Simulation summary

SrTc₄As₂ (space group Cmmm, no. 65) by r²SCAN -> net magnetization 0.00 Bohr magnetons per atom
monoclinic BaIrO3 (space group C2/m) by r²SCAN (remark: the magnetic order is undecided) -> net magnetization 0.00 Bohr magnetons per atom; vs experimental value: net moment 0.006 μB/atom (a weak ferromagnet's, saturated only at 20 T, at 5 K)